First-principles data

MACE-MPA-0 (machine-learned potential) run on hexagonal diamond Sn [P63/mmc, #194] (remark: without LO-TO splitting) finished: highest phonon wavenumber at q = 0 (without LO–TO splitting) = 164 cm-1 [experiment: Sn (beta-Sn, body-centred tetragonal, I41/amd): highest zone-centre phonon 125.1 cm⁻¹ (300 K, Raman scattering)]
PET-MAD-S 1.6 (machine-learned potential) run on hexagonal NbAl2 [P6/mmm, #191] finished: c44 = 82.57 GPa, Poisson's ratio νH in the Hill approximation = 0.280, polycrystalline longitudinal elastic wave velocity vl = 6.902 km/s, vt (polycrystal) = 3.818 km/s, elastic-constant Debye temperature TD = 501.9 K
GGA-PBEsol run on CrFeTe2 [P-3m1] finished: heat of formation = 0.0 eV per atom
GGA-PBEsol run on Li4NH [I41/a] (remark: without LO-TO splitting) finished: highest phonon wavenumber at q = 0 (without LO–TO splitting) = 897 cm-1 [experiment: highest zone-centre phonon 775 cm⁻¹ (powder, Raman spectroscopy)]
SCAN run on WC-type WN finished: density of states N(E) averaged over approximately EF ± 0.2 eV = 0.461 states/eV per atom, Fermi velocity averaged over the Fermi surface = 7.732 10⁵ m/s
HSE06@PBE run on phenacite-type Ge3N4 finished: calculated bandgap energy = 3.3 eV
SCAN run on rhombohedral MgGeO3 [R32, #155], under biaxial strain of +2.4% in the (0001) plane finished: calculated bandgap energy = 3.2 eV [experiment: unstrained MgGeO3 (Pbca): optical gap 5.68 eV (polycrystal, 295 K, diffuse reflectance)]
DFT-LDA run on trigonal InVS2Se2 [P3m1, #156], using the BiVS2Se2 cell parameters finished: density of states N(E) averaged over approximately EF ± 0.2 eV = 0.678 states/eV per atom, spin polarization near EF = -26.30 %, highest spin moment of any atom = 0.705 μ_B
PBE+D3(BJ) run on trigonal NbRe3S6Se2 [P3m1, #156] finished: cell volume per atom = 18 A^3/atom
GW (G0W0 from PBE) run on M'-YTaO4 [P2/c] finished: calculated bandgap energy = 5.7 eV [experiment: optical gap 5.1 eV (at an unstated temperature, from absorption and luminescence, on a powder)]
GGA-PBEsol run on As2O5 [Fdd2], -2.4% biaxial strain in the (100) plane finished: calculated smallest direct gap = 2.170 eV
r2SCAN+rVV10 run on Ga3PAsSb [P3m1] finished: density of states N(E) averaged over approximately EF ± 0.2 eV = 0.013 states/eV per atom